strontium gallate (SrGa2O4) (#122), neutral vacancy on the Sr sublattice, 28-atom cell, μi = μi(pure element)
functional: r²SCAN
formation energy E_f: 9.66 eV

Au4In3Sb (#139), Al-on-In substitution (site 1 of 2), 1-in-12 replacement
functional: TM
remark: doubtful: it includes the strain energy of another functional's geometry
substitution energy E_sub: 0.02 eV

Nb3Te4 (#176)
functional: HISS
D(E) averaged from about 0.4 eV below to about 0.4 eV above EF: 0.243 states/eV per atom

Li3BiO4 (Fmmm)
functional: HLE16
calculated Eg: 1.04 eV

indium monobismuthide (InBi) (#129), Si-on-Bi substitution, with 6.25% silicon
functional: r²SCAN
remark: doubtful: it relaxed to a cell whose proportions differ from the given one's by over 8%
D(E) averaged from about 0.4 eV below to about 0.4 eV above EF: 0.318 states/eV per atom

LaRuSn (#12), neutral vacancy on the Ru sublattice, simulation box of 36 atoms
functional: HSE06
D(E) averaged from about 0.4 eV below to about 0.4 eV above EF: 0.354 states/eV per atom

MgCd2ZnS4 (R3m), (11-20) surface, 8.0 Å film
functional: GAM
calculated Eg: 2.42 eV

Sr2SbSnP (P21/m), (010) surface, 13.2 Å film
functional: optB88-vdW
remark: doubtful: it includes the strain energy of another functional's geometry
surface energy σ: 0.68 J/m^2

monostrontium ruthenate (SrRuO3) (#74)
functional: OFR2
mean atomic volume: 12.1 Å³/atom
expt.: SrRuO3 (Pnma): volume 12.08 Å³/atom (diffraction)

ClCoSe (#12)
functional: rVV10
remark: doubtful: it relaxed to a cell whose proportions differ from the given one's by over 8%
incompressibility: 42 GPa

N3Nb2Zr (#155), neutral antisite Zr on the Nb sublattice (site 2 of 2), 48-atom cell, μi = μi(pure element)
functional: PET-MAD-S 1.6 (machine-learned potential)
formation energy E_f: -1.28 eV

AuNi5Se8 (#216), neutral vacancy on the Ni sublattice (4-fold site), simulation box of 28 atoms
functional: TM
D(E) averaged from about 0.4 eV below to about 0.4 eV above EF: 0.609 states/eV per atom

HgMgTe2(11-20) slab (#160), 9.2-Å-thick slab
functional: r²SCAN
mean nearest-neighbour distance: 2.762 Å
separation of the film's two opposite outermost atomic planes: 7.554 Å
smallest interatomic separation: 2.743 Å

Ga2NSc6 (#225)
functional: LDA
D(E) averaged from about 0.2 eV below to about 0.2 eV above EF: 0.833 states/eV per atom

Ca3InN3(001) slab (#63), 12.5-Å-thick slab
functional: HSE06
calculated lowest direct band-gap energy E_dir: 1.097 eV

Au3Ca2Y (#65), neutral vacancy on the Ca sublattice, simulation box of 24 atoms
functional: r²SCAN
remark: doubtful: the result may have an error that comes from the set-up or the analysis
avg. 1NN radial relaxation around the defect (+ outward, − inward): 0.033 Å

epsilon-indium(II) selenide, Ta-on-Se substitution (site 2 of 2), 1-in-16 replacement
functional: LDA
remark: doubtful
net μ_spin per cell: 0.285 μB
maximum local spin moment: 0.095 μB

PdTe8TiZr2, atomically thin sheet
functional: HSE06
calculated largest Eg near the Fermi energy: 0.214 eV
calculated energy separation between the highest filled and lowest empty states: 0.214 eV

CoRh4 (#12)
functional: SevenNet-l3i5 (machine-learned potential)
incompressibility: 246 GPa

PSSb2Sc4 (#10), neutral vacancy on the Sc sublattice (next to 2 P, 1 S and 3 Sb), simulation box of 32 atoms
functional: LDA
D(E) averaged from about 0.4 eV below to about 0.4 eV above EF: 0.362 states/eV per atom

Sr6TaO8 (Fm-3m), Pb substituting for Sr, 1 in 12
functional: r2SCAN+SOC
remark: doubtful: it includes the strain energy of another functional's geometry
substitution energy E_sub: 2.20 eV

Ag3Zn4Al2 (C2/m), neutral Ag vacancy (next to 2 Ag, 4 Al and 6 Zn), 36-atom cell, from the pure elements
functional: LDA
remark: doubtful: it includes the strain energy of another functional's geometry
formation energy E_f: 1.21 eV

Al2IrRh (#225)
functional: MACE-MPA-0 (machine-learned potential)
mean atomic volume: 13.6 Å³/atom

Ge3Nb8Si3Ti2 (#1), neutral antisite Ti on the Si sublattice (site 1 of 2), simulation box of 32 atoms
functional: r²SCAN
avg. 1NN radial relaxation around the defect (+ outward, − inward): 0.045 Å
maximum host-atom displacement: 0.116 Å

Ag5Cu2Al7 (P-6m2)
functional: PET-OMAD-S (machine-learned potential)
formation energy from the elements: -0.09 eV per atom

Cd3S5Zn2(100) slab (#5), 17.9-Å-thick slab
functional: HISS
calculated lowest direct band-gap energy E_dir: 2.497 eV

N2PSbTi4 (#187), O-on-P substitution, 1-in-4 replacement
functional: HSE06
D(E) averaged from about 0.4 eV below to about 0.4 eV above EF: 0.417 states/eV per atom

Au3CsS2 (#164), P-on-S substitution, 1-in-12 replacement
functional: PBEsol
substitution energy E_sub: 1.44 eV

Ga2Mg6N(111) slab (#225), 9.9-Å-thick slab
functional: MS-PBEl
remark: doubtful: it includes the strain energy of another functional's geometry
surface energy σ: 0.74 J/m^2

Ni3Sb(100) slab (#139), 3.7-Å-thick slab
functional: LDA
D(E) averaged from about 0.2 eV below to about 0.2 eV above EF: 1.292 states/eV per atom

Pt5S5Se3Te2 (#156)
functional: rVV10
D(E) averaged from about 0.4 eV below to about 0.4 eV above EF: 0.310 states/eV per atom

CaIrSn (#189)
functional: HSE06
remark: doubtful: it includes the strain energy of another functional's geometry
formation energy from the elements: -0.58 eV per atom